Simulation summary

| compound | space group | case | experiment | theory | remark | result |
|---|---|---|---|---|---|---|
| Rb2MnI4 | I4/mmm | - | - | HSE06+BSE | not the ground state | lowest direct exciton binding energy 0.893 eV; excitation energy of the lowest-lying bright excitonic state 3.337 eV; refractive index at λ = 589 nm from the Bethe–Salpeter equation 2.052 |
| SiF4 | Fdd2 | - | - | HSE06+BSE | - | lowest direct exciton binding energy 3.438 eV; excitation energy of the lowest-lying bright excitonic state 7.644 eV; refractive index at λ = 589 nm from the Bethe–Salpeter equation 1.365 |
| monoclinic ordered BaN3I0.5Br0.5 | Pm | - | - | HSE06+BSE | - | lowest direct exciton binding energy 1.519 eV; refractive index at λ = 589 nm from the Bethe–Salpeter equation 2.025 |
| tetragonal NaLiWO4 | I-4 | - | - | G0W0+BSE | - | lowest direct exciton binding energy 3.271 eV; excitation energy of the lowest-lying bright excitonic state 5.220 eV; refractive index at λ = 589 nm from the Bethe–Salpeter equation 1.642 |
| monoclinic BaSrLaTaO6 | Cm | - | - | HSE06+BSE | doubtful | lowest direct exciton binding energy 0.680 eV; refractive index at λ = 589 nm from the Bethe–Salpeter equation 2.165 |
| monoclinic LiP3O8 | C2/m | - | - | HSE06+BSE | - | lowest direct exciton binding energy 1.616 eV; refractive index at λ = 589 nm from the Bethe–Salpeter equation 1.646 |
| monoclinic Cl (chlorine) | P21/c | - | - | G0W0+BSE | - | lowest direct exciton binding energy 2.075 eV; excitation energy of the lowest-lying bright excitonic state 4.196 eV |
| tetragonal CH4N2Se | P-421m | under biaxial strain of +1% in the (001) plane | - | HSE06+BSE | - | lowest direct exciton binding energy 2.264 eV; excitation energy of the lowest-lying bright excitonic state 3.390 eV |
| Zn3SiS2F6 | P-3m1 | - | - | HSE06+BSE | - | lowest direct exciton binding energy 0.744 eV; refractive index at λ = 589 nm from the Bethe–Salpeter equation 1.929 |
| rhombohedral AlSiSbN4 | R3 | - | - | HSE06+BSE | - | lowest direct exciton binding energy 0.477 eV; excitation energy of the lowest-lying bright excitonic state 2.841 eV; refractive index at λ = 589 nm from the Bethe–Salpeter equation 2.111 |
| monoclinic Ba2ZnO2Cl2 | C2/m | - | - | HSE06+BSE | - | lowest direct exciton binding energy 1.465 eV; excitation energy of the lowest-lying bright excitonic state 4.881 eV; refractive index at λ = 589 nm from the Bethe–Salpeter equation 1.919 |
| monoclinic In2F3 | C2/m | - | - | G0W0+BSE | - | lowest direct exciton binding energy 0.497 eV; excitation energy of the lowest-lying bright excitonic state 3.062 eV; reflectivity R(λ = 589 nm) 14.60 %; RI at 589 nm 2.237 |
| trirutile magnesium tantalate | - | - | refractive index 2.18 (along c, direct focusing in a polarizing microscope) | HSE06+BSE | - | lowest direct exciton binding energy 0.448 eV; refractive index at λ = 589 nm from the Bethe–Salpeter equation 2.320 |
| trigonal Ba3SrTaNbO9 | P3m1 | under biaxial strain of +2% in the (0001) plane | - | G0W0+BSE | - | lowest direct exciton binding energy 0.741 eV; excitation energy of the lowest-lying bright excitonic state 4.647 eV; refractive index at λ = 589 nm from the Bethe–Salpeter equation 2.107 |
| monoclinic C6H3Cl3 | C2/c | under biaxial strain of -2.4% in the (001) plane | - | G0W0+BSE | - | lowest direct exciton binding energy 1.838 eV; refractive index at λ = 589 nm from the Bethe–Salpeter equation 1.768 |
| triclinic SbPbF7 | P-1 | - | - | HSE06+BSE | - | lowest direct exciton binding energy 1.140 eV; refractive index at λ = 589 nm from the Bethe–Salpeter equation 1.781 |